LiBiF6 (P312) | r2SCAN | volume: 12.9 Å³ per atom [measured: LiBiF6 (R-3): volume = 13.55 Å³/atom (diffraction)]
Hf5Pd (P4/mmm) | PBEsol | volume: 20.2 Å³ per atom
orthorhombic CN (Pnnm, orthorhombic), ε_biax = -3% in the (010) plane | PET-OMat-S (machine-learned potential) | volume: 6.0 Å³ per atom
monoclinic YFCl2 (C2/c, monoclinic) | rev-vdW-DF2 | volume: 20.2 Å³ per atom
orthorhombic ordered Mg0.5Cd0.5Te (Pmc2_1, orthorhombic) | mBEEF | volume: 34.6 Å³ per atom
BaIrCuZn (R3m) | HSE06 | volume: 23.0 Å³ per atom
orthorhombic B3PAsSb (Imm2, orthorhombic), at 6 GPa | WC | volume: 13.6 Å³ per atom
SrZrO3 (R3c) | rigid-ion Morse (force field) | volume: 14.1 Å³ per atom [measured: SrZrO3 (Pnma): volume = 13.79 Å³/atom (diffraction)]